Simulation summary

GGA-PBEsol predicts that Ti2HfCN2 (space group I4mm) (+2.4% biaxial strain in the (001) plane) has an atomic volume of 11 A^3/atom. GGA-PBE gives tetragonal Na4IrO4 (space group I4/m) an atomic volume of 14 A^3/atom. GGA-PBEsol gives trigonal Ga2AlSb3 (space group P3m1) a calculated minimum vertical band gap of 0.258 eV. rev-vdW-DF2 gives trigonal MoReSe3Te (space group P3m1) (at 1.5 GPa) an atomic volume of 21 A^3/atom. GGA-PBEsol gives monoclinic Fe4CoPt2Ni (space group Cm) (-0.75% biaxial strain in the (001) plane) a unit-cell edge length a of 8.035 Å, a lattice constant b of 3.666 Å, a c-axis length of 7.355 Å, a calculated density of 12.55 g/cm³, an average nearest-neighbor distance of 2.483 Å and a shortest center-to-vertex distance in the Co coordination polyhedron of 2.421 Å. GGA-PBEsol gives monoclinic ordered Ge0.4Si0.6 (space group C2/m) an atomic volume of 21 A^3/atom. GGA-PBE gives corundum-type indium oxide (remark: without LO-TO splitting) a highest phonon wavenumber at q = 0 (without LO–TO splitting) of 566 1/cm. When it is measured, the highest zone-centre phonon is 590.3 cm⁻¹ (powder, room-temperature Raman scattering). GGA-PBE predicts that rock-salt LiCl (space group Fm-3m) (+1% biaxial strain in the (001) plane) has an electron effective mass m* of 0.46 mₑ. MACE-MPA-0 (machine-learned potential) gives rhombohedral ZnSnO3 (zinc metastannate) (space group R32) a VRH shear modulus G of 49.77 GPa, a modulus of elasticity (Hill average) of 135.1 GPa, an elastic stiffness constant C11 of 246.5 GPa, an elastic stiffness constant C12 of 141.6 GPa, an elastic stiffness constant C13 of 101.0 GPa and an elastic stiffness constant C33 of 238.2 GPa. rigid-ion Morse (force field) predicts that orthorhombic ordered Ge0.5Si0.5O2 (space group Cmmm) (+3% uniaxial strain along [010]) has a softest optical mode frequency at q = 0 (negative if unstable) of 177.6 1/cm. SevenNet-0 (machine-learned potential) predicts that tetragonal Co2PtSi6 (space group I4/mmm) has a softest optical mode frequency at q = 0 (negative if unstable) of 54.65 1/cm. GGA-PBEsol predicts that rhombohedral Ag3BO3 (silver orthoborate) (space group R32) (+2.4% uniaxial strain along [0001]) has a calculated bandgap of 0.0 eV.